First-principles data

According to an estimate of Ce³⁺'s light (r²SCAN+U ΔSCF and a learned potential's force constants, scaled to measurement), Ca5(AsO4)3Cl in P63 has an est. Ce(III) 5d-to-4f transition energy in emission of 3.36 eV.
At the an estimate of Ce³⁺'s light (r²SCAN+U ΔSCF and a learned potential's force constants, scaled to measurement) level, NaGdO₂ in I4₁/amd, tetragonal shows an est. Ce(III) 5d-to-4f transition energy in emission of 2.60 eV.
According to an estimate of Ce³⁺'s light (r²SCAN+U ΔSCF and a learned potential's force constants, scaled to measurement), RbGdCdSe₃ in Cmcm, orthorhombic has an est. Ce(III) 5d-to-4f transition energy in emission of 2.61 eV.
According to an estimate of Ce³⁺'s light (r²SCAN+U ΔSCF and a learned potential's force constants, scaled to measurement), stillwellite-type lanthanum borogermanate in P3₁21, trigonal has an est. Ce(III) 5d-to-4f transition energy in emission of 3.89 eV.
At the an estimate of Ce³⁺'s light (r²SCAN+U ΔSCF and a learned potential's force constants, scaled to measurement) level, Sr₃GeO₅ in I4cm, tetragonal shows an est. Ce(III) 5d-to-4f transition energy in emission of 2.32 eV.
At the an estimate of Ce³⁺'s light (PBEsol ΔSCF and a learned potential's force constants, scaled to measurement) level, Ca₃Al₂O₆ (tricalcium aluminate) in R-3m, rhombohedral shows an est. Ce(III) 5d-to-4f transition energy in emission of 2.54 eV.
At the an estimate of Ce³⁺'s light (PBEsol ΔSCF and a learned potential's force constants, scaled to measurement) level, Ca2ZrO4 in Pbca shows an est. Ce(III) 5d-to-4f transition energy in emission of 2.70 eV.
According to an estimate of Ce³⁺'s light (r²SCAN+U ΔSCF and a learned potential's force constants, scaled to measurement), kukharenkoite-(La) (Ba₂La(CO₃)₃F) has an est. Ce(III) 5d-to-4f transition energy in emission of 4.18 eV.
According to an estimate of Ce³⁺'s light (PBEsol ΔSCF and a learned potential's force constants, scaled to measurement), Sr₂Hf₃O₈ in C2/m, monoclinic has an est. Ce(III) 5d-to-4f transition energy in emission of 3.41 eV.
At the an estimate of Ce³⁺'s light (PBEsol ΔSCF and a learned potential's force constants, scaled to measurement) level, LiGdO₂ in Pnma, orthorhombic shows an est. Ce(III) 5d-to-4f transition energy in emission of 2.62 eV.
At the an estimate of Ce³⁺'s light (PBEsol ΔSCF and a learned potential's force constants, scaled to measurement) level, K₃GdF₆ in P2₁/c, monoclinic shows an est. Ce(III) 5d-to-4f transition energy in emission of 3.92 eV.
According to an estimate of Ce³⁺'s light (r²SCAN+U ΔSCF and a learned potential's force constants, scaled to measurement), La2MgHfO6 in P21/c has an est. Ce(III) 5d-to-4f transition energy in emission of 3.35 eV.